DFT results

clinopyroxene CaZnGe2O6 (space group C2/c) was studied in r²SCAN, where its computed Kane energy at the minimum direct band gap equals 0.00 eV.
Within r2SCAN, from the Fermi surface, ReBe12 (space group I4/mmm) is found to have a mean plasma energy ħω_p of 4.57 eV.
NbO2(ClO2) (space group P21) was studied in r2SCAN+rVV10, where its volume equals 14.3 Å3/atom.
RhAsTe (space group P2_13) was studied in r2SCAN+D4, where its magnetization M equals 0.00 μ_B/atom.
Within r2SCAN+rVV10, spinel magnesium scandium selenide (space group Fd-3m) is found to have a volume of 24.6 Å3/atom.
Within r2SCAN+rVV10, KSnF3 (space group R3c) is found to have a volume of 18.8 Å3/atom. As measured, KSnF3 (P-1) has a volume of 19.00 Å³/atom (293 K, diffraction).
Within HSE06+D3, mercurous fluoride (HgF) (space group I4/mmm) is found to have a volume of 18.5 Å3/atom. Experimentally, HgF (I4/mmm) has a volume of 18.25 Å³/atom (diffraction).
α-sodium metavanadate (space group C2/c) was studied in r2SCAN+rVV10, where its magnetization M equals 0.00 μ_B/atom.